Calculated properties

compound & space group & system & measured & functional & remark & result \\
\hline
Nb$_4$FeSi & P4/mcc, tetragonal & tin-on-silicon substitution, 1/4 substitution & - & DFT (PBE) & - & substitutional energy 2.14 eV \\
Hf3Ge2 & P4/mbm & neutral Hf interstitial, 40-atom cell, Ge-rich & - & r2SCAN meta-GGA & - & defect formation enthalpy ΔH$_f$ 6.42 eV \\
TaMoC2 & Imm2 & (100) surface, 5.9 Å film & - & DFT (PBEsol) & - & vacuum work function 4.16 eV \\
TlGaAlP$_3$ & Imm2, orthorhombic & (010)-oriented surface, d$_{slab}$ = 6.0 Å & - & r²SCAN+D3(BJ) & - & theoretical electronic band gap 0.60 eV \\
YMn6Sn6 & P6/mmm & - & a = 5.54, c = 9.02 Å (HfFe6Ge6-type hexagonal, 300 K, x-ray diffraction) & DFT (PBE) & - & length of lattice vector a 5.452 Å; lattice parameter c 8.990 Å; calculated density 8.113 g/cm^3; mean nearest-neighbour distance 2.769 Å; average distance d$_{avg}$ from Sn to the 6 nearest atoms 2.773 Å \\
ordered Sn$_{0.25}$Si$_{0.25}$Ge$_{0.5}$ & R3m, rhombohedral & (11-20)-oriented surface, H-terminated 8.2 Å slab & - & DFT (PBEsol) & - & E$_{vac}$ − E$_{VBM}$ 4.52 eV \\
Cu$_2$Al$_3$ & P-3m1, trigonal & - & a = 4.106, c = 5.094 Å (powder) & DFT (PBEsol) & - & length of lattice vector a 4.101 Å; lattice parameter c 4.989 Å; calculated density 4.754 g/cm^3; mean nearest-neighbour distance 2.458 Å; shortest nearest-neighbor distance 2.448 Å \\
VFe$_2$Co & P4/mmm, tetragonal & (110)-oriented surface, d$_{slab}$ = 4.0 Å & - & DFT (PBEsol) & doubtful & vacuum work function 4.85 eV \\